DFT results

When weberite Na2NiCrF7 is calculated with HSE06, the calculated least direct gap is 5.46 eV, the density is 3.50 g/cm³ and the energy above competing phases is -2 meV/atom.
When CsGaP in #71 is calculated with HSE06, the calculated least direct gap is 1.17 eV.
When YAlTeO6 in #163 is calculated with HSE06, the calculated least direct gap is 5.76 eV and the calculated band gap with spin-orbit coupling is 5.64 eV.
We ran HSE06 on 2H-AuAlO2 in #194 and found that its calculated least direct gap is 2.64 eV.
When ZnAlAsS in #160 is calculated with HSE06, the calculated least direct gap is 2.22 eV, the density is 3.85 g/cm³ and the energy above competing phases is 2 meV/atom.
When Ag2TeO3 in #14 is calculated with HSE06, the calculated least direct gap is 3.29 eV and the calculated band gap with spin-orbit coupling is 3.09 eV.
When Ruddlesden-Popper Sr2ZrO4 is calculated with HSE06, the calculated least direct gap is 4.95 eV.
We ran HSE06 on α-Zn3V2O8 and found that its calculated least direct gap is 4.60 eV, its density is 4.86 g/cm³ and its energy above competing phases is 29 meV/atom. Experimentally, it has a band gap of 2.96 eV (powder, UV-vis absorption edge with integrating sphere) and a density of 5000 kg/m³.
We ran HSE06 on Sr6YIn(BO3)6 in #148 and found that its calculated least direct gap is 6.09 eV and its density is 4.41 g/cm³.
We ran HSE06 on Sb2AsSe2 in #12 and found that its calculated least direct gap is 0.64 eV and its calculated band gap with spin-orbit coupling is 0.43 eV.
We ran r2SCAN on BaZnAsF in #129 and found that its calculated least direct gap is 0.59 eV.
When La4Ga6O15 in Ima2 is calculated with HSE06, the calculated least direct gap is 4.76 eV, the density is 5.95 g/cm³ and the energy above competing phases is 8 meV/atom.
When SiPN3 in #4 is calculated with HSE06, the calculated least direct gap is 5.89 eV, the density is 3.00 g/cm³ and the energy above competing phases is 15 meV/atom.
When CdZn3O4 in P3m1 is calculated with HSE06, the calculated least direct gap is 1.71 eV and the calculated band gap with spin-orbit coupling is 1.70 eV. Measurements on CdZn3O4 (alloy, P63mc) find a band gap of 2.46 eV (film, near-band-edge luminescence).
We ran HSE06 on Cd(SH)Br in #186 and found that its calculated least direct gap is 3.69 eV and its calculated band gap with spin-orbit coupling is 3.61 eV.
We ran HSE06 on Gd6WO12 in #148 and found that its calculated least direct gap is 4.41 eV and its calculated band gap with spin-orbit coupling is 4.22 eV.
We ran HSE06 on Zr3SnO8 in I-42m and found that its calculated least direct gap is 5.58 eV.
When Ca3PbSe4 in #166 is calculated with HSE06, the calculated least direct gap is 2.53 eV and the calculated band gap with spin-orbit coupling is 2.07 eV.
We ran HSE06 on Ag2SnTe2Se in #36 and found that its calculated least direct gap is 0.53 eV.
We ran HSE06 on ordered Cd0.2Zn0.8S in #82 and found that its calculated least direct gap is 3.04 eV and its calculated band gap with spin-orbit coupling is 3.01 eV. When Cd0.2Zn0.8S (alloy, F-43m) is measured, the band gap is 3.25 eV (film, 190 nm, optical absorption).
When Na4SeS in P4/mmm is calculated with HSE06, the calculated least direct gap is 3.24 eV and the calculated band gap with spin-orbit coupling is 3.14 eV.
We ran HSE06 on NpTaO4 in #15 and found that its calculated least direct gap is 2.23 eV.
When NaGaTe2 in #122 is calculated with HSE06, the calculated least direct gap is 2.31 eV.
We ran HSE06 on BiScO4 in P2/c and found that its calculated least direct gap is 2.82 eV, its calculated band gap with spin-orbit coupling is 2.83 eV and its density is 7.04 g/cm³.